Ba3SiO5 (tribarium silicate) in I4/mcm, no. 140, (301)-oriented surface by r2SCAN meta-GGA (remark: may be polar) → surface energy per unit area 0.89 J/m^2
Sr3CuRhO6 in C2/c, no. 15 by r2SCAN meta-GGA → incompressibility 109 GPa
Mn3Ga4 in C2/m, (010) surface by r2SCAN meta-GGA → surface energy per unit area 1.16 J/m^2
ZrTiZnN in Cmcm, no. 63, (010)-oriented surface by r2SCAN meta-GGA → surface energy per unit area 1.73 J/m^2
Li3MoO4 in P-1, no. 2 by r2SCAN meta-GGA → magnetization M 0.00 Bohr magnetons per atom
α-Ga4GeO8 by r2SCAN meta-GGA → formation energy per atom -2.02 eV atom⁻¹
ZrFe6Ga6 in Immm, (001) surface by r2SCAN meta-GGA → surface energy per unit area 1.80 J/m^2
Er3GaS6 in Cmc2_1, no. 36 by HSE06 hybrid DFT (remark: 4f levels left out) → calculated minimum direct energy gap 3.12 eV [expt.: band gap = 3.08 eV (powder, optical absorption edge)]
PtVO4 in Cmmm, no. 65 by r2SCAN+U+rVV10 → incompressibility 271 GPa
cubic perovskite BaVO3 by PBEsol+DMFT at 600 K → share of the density of states projected onto magnetic ions at the poorer edge of that gap 0.00 %
Y2ScFeGe3 in C2/m, no. 12 by r2SCAN meta-GGA → incompressibility 89 GPa
Ti4As3 in I-43d by r2SCAN meta-GGA → calculated density 6.15 g/cm3, ΔE vs. competing phases 39 meV per atom, E_coh 4.90 eV atom⁻¹, total DOS at the Fermi energy 0.84 per eV per atom